{"compound": "C15H14N4O", "space_group": "P2_1", "method": "r2SCAN+rVV10 shifted to the HSE06 gap", "long-wavelength refractive index": 1.83, "high-frequency dielectric constant": 3.33, "n(589 nm)": 1.92, "optical birefringence (λ → ∞)": 0.367, "Δn at 589 nm": 0.499, "V_d": 9.5}
{"compound": "FePdBr6", "space_group": "C2/m", "method": "r2SCAN+U+rVV10 shifted to the HSE06 gap", "long-wavelength refractive index": 3.06, "high-frequency dielectric constant": 9.36, "n(589 nm)": 3.31, "optical birefringence (λ → ∞)": 0.988, "Δn at 589 nm": 0.721, "direct absorption onset at α = 1 μm⁻¹ [eV]": 1.22}
{"compound": "baria (BaO)", "space_group": "P6_3/m", "method": "r2SCAN+rVV10 shifted to the HSE06 gap", "long-wavelength refractive index": 1.72, "high-frequency dielectric constant": 2.95, "n(589 nm)": 1.76, "optical birefringence (λ → ∞)": 0.004, "Δn at 589 nm": 0.002, "direct absorption onset at α = 1 μm⁻¹ [eV]": 3.55, "experimental value": "BaO (Fm-3m): electronic permittivity 3.83; BaO (cubic, Fm-3m): refractive index 1.9841 (single crystal, at 589 nm, 298 K)"}
{"compound": "Fr(NH3)NH2", "space_group": "Pnma", "method": "r2SCAN shifted to the HSE06 gap", "long-wavelength refractive index": 1.67, "high-frequency dielectric constant": 2.79, "n(589 nm)": 1.70, "optical birefringence (λ → ∞)": 0.047, "Δn at 589 nm": 0.064, "V_d": 32}
{"compound": "Cs4AuBrF2", "space_group": "I4/mmm", "method": "r2SCAN+rVV10 shifted to the HSE06 gap", "long-wavelength refractive index": 1.76, "high-frequency dielectric constant": 3.10, "n(589 nm)": 1.83, "optical birefringence (λ → ∞)": 0.014, "Δn at 589 nm": 0.018, "V_d": 14}
{"compound": "calcium fluorotitanate (CaTiF6)", "space_group": "R-3", "method": "r2SCAN shifted to the HSE06 gap", "long-wavelength refractive index": 1.46, "high-frequency dielectric constant": 2.14, "n(589 nm)": 1.48, "optical birefringence (λ → ∞)": 0.002, "Δn at 589 nm": 0.002, "V_d": 52}
{"compound": "Se2S", "space_group": "P1", "method": "r2SCAN+rVV10 shifted to the HSE06 gap", "long-wavelength refractive index": 2.51, "high-frequency dielectric constant": 6.30, "n(589 nm)": 2.77, "optical birefringence (λ → ∞)": 0.414, "Δn at 589 nm": 0.566, "direct absorption onset at α = 1 μm⁻¹ [eV]": 2.55}
{"compound": "Cs2CeCl4F2", "space_group": "C2/m", "method": "r2SCAN+rVV10 shifted to the HSE06 gap", "long-wavelength refractive index": 1.71, "high-frequency dielectric constant": 2.91, "n(589 nm)": 1.75, "optical birefringence (λ → ∞)": 0.103, "Δn at 589 nm": 0.135, "V_d": 20}
{"compound": "Cs2Zr(IO3)6", "space_group": "R-3", "method": "r2SCAN shifted to the HSE06 gap", "long-wavelength refractive index": 1.93, "high-frequency dielectric constant": 3.73, "n(589 nm)": 1.98, "optical birefringence (λ → ∞)": 0.088, "Δn at 589 nm": 0.093, "V_d": 26}
{"compound": "LiBaSb", "space_group": "P6_3/mmc", "method": "r2SCAN+rVV10 shifted to the HSE06 gap", "long-wavelength refractive index": 2.91, "high-frequency dielectric constant": 8.49, "n(589 nm)": 3.94, "optical birefringence (λ → ∞)": 0.156, "Δn at 589 nm": 0.309, "direct absorption onset at α = 1 μm⁻¹ [eV]": 1.48}
{"compound": "aluminium metaphosphate (AlP3O9)", "space_group": "Cc", "method": "r2SCAN shifted to the HSE06 gap", "long-wavelength refractive index": 1.57, "high-frequency dielectric constant": 2.48, "n(589 nm)": 1.58, "optical birefringence (λ → ∞)": 0.017, "Δn at 589 nm": 0.017, "V_d": 91, "experimental value": "AlP3O9 (amorphous): refractive index 1.531 (at 546.06 nm, melt-quenched glass)"}
{"compound": "KYO2", "space_group": "R-3m", "method": "r2SCAN shifted to the HSE06 gap", "long-wavelength refractive index": 1.80, "high-frequency dielectric constant": 3.23, "n(589 nm)": 1.82, "optical birefringence (λ → ∞)": 0.066, "Δn at 589 nm": 0.071, "V_d": 43}
{"compound": "Li2SrPbSb2", "space_group": "P-3m1", "method": "r2SCAN+rVV10 shifted to the HSE06 gap", "long-wavelength refractive index": 4.41, "high-frequency dielectric constant": 19.4, "n(589 nm)": 5.00, "optical birefringence (λ → ∞)": 0.300, "Δn at 589 nm": 0.175, "direct absorption onset at α = 1 μm⁻¹ [eV]": 1.22}
{"compound": "Rb2NaAgF6", "space_group": "Fm-3m", "method": "r2SCAN shifted to the HSE06 gap", "long-wavelength refractive index": 1.62, "high-frequency dielectric constant": 2.61, "n(589 nm)": 1.67, "V_d": 12, "direct absorption onset at α = 1 μm⁻¹ [eV]": 2.92, "theoretical absorption onset relative to the band gap [eV]": 0.08}
{"compound": "K2GaCl4F", "space_group": "P4/mmm", "method": "r2SCAN+rVV10 shifted to the HSE06 gap", "long-wavelength refractive index": 1.63, "high-frequency dielectric constant": 2.65, "n(589 nm)": 1.65, "optical birefringence (λ → ∞)": 0.074, "Δn at 589 nm": 0.081, "V_d": 49}
{"compound": "CuC10N4H4S4Cl2", "space_group": "P-1", "method": "r2SCAN+rVV10 shifted to the HSE06 gap", "long-wavelength refractive index": 2.19, "high-frequency dielectric constant": 4.82, "n(589 nm)": 2.35, "optical birefringence (λ → ∞)": 0.832, "Δn at 589 nm": 1.299, "direct absorption onset at α = 1 μm⁻¹ [eV]": 1.45}
{"compound": "Ag3Sb2F18", "space_group": "P21/c", "method": "r2SCAN+rVV10 shifted to the HSE06 gap", "long-wavelength refractive index": 1.76, "high-frequency dielectric constant": 3.09, "n(589 nm)": 1.90, "optical birefringence (λ → ∞)": 0.296, "Δn at 589 nm": 0.437, "direct absorption onset at α = 1 μm⁻¹ [eV]": 2.47}
{"compound": "Fe4(PO4)3", "space_group": "C2/c", "method": "r2SCAN+U shifted to the HSE06 gap", "long-wavelength refractive index": 2.15, "high-frequency dielectric constant": 4.61, "n(589 nm)": 1.71, "optical birefringence (λ → ∞)": 0.663, "Δn at 589 nm": 0.120, "direct absorption onset at α = 1 μm⁻¹ [eV]": 0.94}
{"compound": "LiCu2PSe4", "space_group": "I-42m", "method": "r2SCAN shifted to the HSE06 gap", "long-wavelength refractive index": 2.80, "high-frequency dielectric constant": 7.84, "n(589 nm)": 3.42, "optical birefringence (λ → ∞)": 0.146, "Δn at 589 nm": 0.365, "direct absorption onset at α = 1 μm⁻¹ [eV]": 1.95}
{"compound": "Ca3Ti2O7", "space_group": "I4/mmm", "method": "r2SCAN shifted to the HSE06 gap", "long-wavelength refractive index": 2.12, "high-frequency dielectric constant": 4.48, "n(589 nm)": 2.18, "optical birefringence (λ → ∞)": 0.038, "Δn at 589 nm": 0.042, "V_d": 23, "experimental value": "Ca3Ti2O7 (Cmc21): refractive index 2.16 (at 589 nm, along c)"}
{"compound": "Er2Si2O7", "space_group": "P21/c", "method": "r2SCAN shifted to the HSE06 gap", "long-wavelength refractive index": 1.71, "high-frequency dielectric constant": 2.94, "n(589 nm)": 1.73, "optical birefringence (λ → ∞)": 0.046, "Δn at 589 nm": 0.047, "V_d": 67}
{"compound": "MgInGaO4", "space_group": "Imma", "method": "r2SCAN shifted to the HSE06 gap", "long-wavelength refractive index": 1.86, "high-frequency dielectric constant": 3.46, "n(589 nm)": 1.90, "optical birefringence (λ → ∞)": 0.018, "Δn at 589 nm": 0.017, "V_d": 34}
{"compound": "C6H8ClN3O5", "space_group": "P-1", "method": "r2SCAN+rVV10 shifted to the HSE06 gap", "long-wavelength refractive index": 1.74, "high-frequency dielectric constant": 3.03, "n(589 nm)": 1.79, "optical birefringence (λ → ∞)": 0.356, "Δn at 589 nm": 0.411, "V_d": 22}
{"compound": "K2AuBr2Cl2", "space_group": "Fmmm", "method": "r2SCAN+rVV10 shifted to the HSE06 gap", "long-wavelength refractive index": 2.08, "high-frequency dielectric constant": 4.34, "n(589 nm)": 1.44, "optical birefringence (λ → ∞)": 0.623, "Δn at 589 nm": 0.578, "direct absorption onset at α = 1 μm⁻¹ [eV]": 1.57}